With r²SCAN+D3(BJ), we obtain for Bi₃Sb₃S₂Te₇ (space group No. 1) a calculated lowest direct bandgap of 0.872 eV.
With HSE, we obtain for brookite TiO₂(010) (space group No. 61) (9.2 Å film) a calculated lowest direct bandgap of 4.107 eV. Experimentally, bulk TiO2 (brookite, Pbca) has a band gap of 3.2 eV (approximate).
With HSE, we obtain for Cd₂SnGeAs₄(100) (space group No. 121) (11.8 Å film) a calculated lowest direct bandgap of 0.859 eV.
Calculations on the (001) surface of RbReO4 (space group I41/a) (9.7 Å film) with HSE yield a calculated lowest direct bandgap of 6.006 eV.
Calculations on Al₂CS(110) (space group No. 122) (5.3 Å film) with HISS yield a calculated lowest direct bandgap of 2.061 eV.
Calculations on Hf₃TiS₄Se₄ (space group No. 8) with HSE03 yield a calculated lowest direct bandgap of 0.778 eV and a hole eff. mass (directional harmonic avg.) of 0.273 mₑ.
With HSE, we obtain for RuNbO₄(001) (space group No. 113) (11.5 Å film) (remark: doubtful) a calculated lowest direct bandgap of 0.695 eV.
Calculations on a 2D slab of AsSeCl (space group No. 156) (1 layer) with HSE06+D3(BJ) yield a calculated lowest direct bandgap of 2.722 eV and a hole eff. mass (directional harmonic avg.) of 0.718 mₑ.
Calculations on Cd₃Zn₂S₅(100) (space group No. 44) (7.9 Å film) with r²SCAN yield a calculated lowest direct bandgap of 2.342 eV.
With HSE, we obtain for YbBr₂(110) (space group No. 60) (10.1 Å film) (remark: doubtful) a calculated lowest direct bandgap of 3.090 eV.
With HSE, we obtain for the (010) surface of SrSnS2 (space group P21/m) (6.2 Å film) a calculated lowest direct bandgap of 1.248 eV.
With GGA-PBEsol, we obtain for Sr₂CdTeO₆(010) (space group No. 12) (11.5 Å film) a calculated lowest direct bandgap of 1.414 eV. In experiments on bulk Sr2CdTeO6 (P21/c), the band gap is 3.8 eV (powder, diffuse reflectance).
With HSEsol, we obtain for Ba₂Si₃O₈(001) (space group No. 14) (13.9 Å film) a calculated lowest direct bandgap of 2.641 eV.
With TASK, we obtain for the (010) surface of NaO (space group Immm) (4.8 Å film) (remark: doubtful: the result may have an error that comes from the set-up or the analysis) a calculated lowest direct bandgap of 3.174 eV.
With GGA-PBEsol, we obtain for AgZnGaS₃(010) (space group No. 8) (9.5 Å film) a calculated lowest direct bandgap of 1.763 eV.
Calculations on PbSn₄S₅(100) (space group No. 79) (4.6 Å film) with HISS yield a calculated lowest direct bandgap of 1.169 eV.